Computed values

[PBEsol] Ge2PbSi (P3m1, No. 156): formation energy from the elements = 0.27 eV/atom
[PBE+D3(BJ)] Br6Cl2HfZr (P1, No. 1): formation energy from the elements = -1.71 eV/atom
[PBE] CaCu5-type Ni5Y (remark: doubtful: it includes the strain energy of another functional's geometry): formation energy from the elements = -0.32 eV/atom; vs experiment: formation enthalpy = -204.6 kJ/mol (298 K, experimental value quoted from Pasturel et al.)
[PBEsol] K4HgP2 (R-3m): formation energy from the elements = -0.37 eV/atom
[PBE] Mo4Ti (I4/m, No. 87): formation energy from the elements = -0.12 eV/atom
[PBE] O4SiTi (Cmmm, No. 65) (remark: doubtful: it includes the strain energy of another functional's geometry): formation energy from the elements = -2.76 eV/atom
[r2SCAN] GaLi2Pd (F-43m, No. 216) (remark: doubtful: it includes the strain energy of another functional's geometry): formation energy from the elements = -0.54 eV/atom
[LDA] S2Se2TaW (P-6m2, No. 187) (remark: doubtful: it includes the strain energy of another functional's geometry): formation energy from the elements = -0.88 eV/atom
[PET-OMAD-S (machine-learned potential)] AsGa3P2 (Imm2, No. 44): formation energy from the elements = -0.37 eV/atom
[vdW-DF-C09] HfSeTe (P3m1), sheet, 1 layer (remark: doubtful: it includes the strain energy of another functional's geometry): formation energy from the elements = -0.99 eV/atom
[AM05] AgClCu2S3Te (Cm, No. 8): formation energy from the elements = -0.14 eV/atom
[PBE] Hf3O2SnZr2 (C2, No. 5) (remark: doubtful: it includes the strain energy of another functional's geometry): formation energy from the elements = -1.30 eV/atom
[AM05] GeIrRhZn (F-43m, No. 216) (remark: doubtful: it includes the strain energy of another functional's geometry): formation energy from the elements = -0.36 eV/atom
[r2SCAN] PdPtTe4 (P21/c, No. 14): formation energy from the elements = -0.28 eV/atom
[rev-vdW-DF2] GeSb2SeTe3 (R3m, No. 160), sheet, 1-layer slab: formation energy from the elements = -0.11 eV/atom
[r2SCAN] AlNbO4 (P21): formation energy from the elements = -2.99 eV/atom